2H-WSe2 [P63/mmc], -1.5% biaxial strain in the (0001) plane
functional: PBE+D3(BJ)
static dielectric constant: 13
measured: unstrained WSe2 (P63/mmc): static permittivity 9 (along c)

GaAlO3 [Imma]
functional: DFT-PBEsol
remark: doubtful
shear modulus (Hill average): 91.23 GPa
Young's modulus (Hill average): 239.2 GPa

Zn2C [Fm-3m]
functional: DFT (LDA)
volume: 11 Å³/atom

ScBP2 [P-3m1], at 7.5 GPa
functional: r2SCAN+rVV10
density of states within about 0.2 eV of the Fermi level: 0.234 states/eV per atom

ZnAl2O4 spinel [Fd-3m], +2.4% biaxial strain in the (001) plane
functional: PBEsol+U
computed smallest direct gap: 4.124 eV

MnVBi2 [P-3m1]
functional: SevenNet-0 (machine-learned potential)
bulk modulus: 56 GPa

Sc3GaC [Pm-3m]
functional: DFT-PBE
bulk modulus: 102 GPa

GeSiO4 [Cmmm], under uniaxial strain of -1.6% in the [100] direction
functional: PBE+D3
electron effective mass: 0.32 m_e

TiCrMoN3 [P3m1], at 6 GPa
functional: DFT-PBEsol
magnetic moment: 0.3 μB/atom

LuGa2AlS6 [R3]
functional: HSE06@PBE
computed smallest direct gap: 2.093 eV

IrCoSi4 [R-3m], at 16 GPa
functional: SevenNet-l3i5 (machine-learned potential)
volume: 13 Å³/atom

3R-AgInO2
functional: PET-MAD-S 1.6 (machine-learned potential)
volume: 15 Å³/atom
measured: volume 14.63 Å³/atom (diffraction)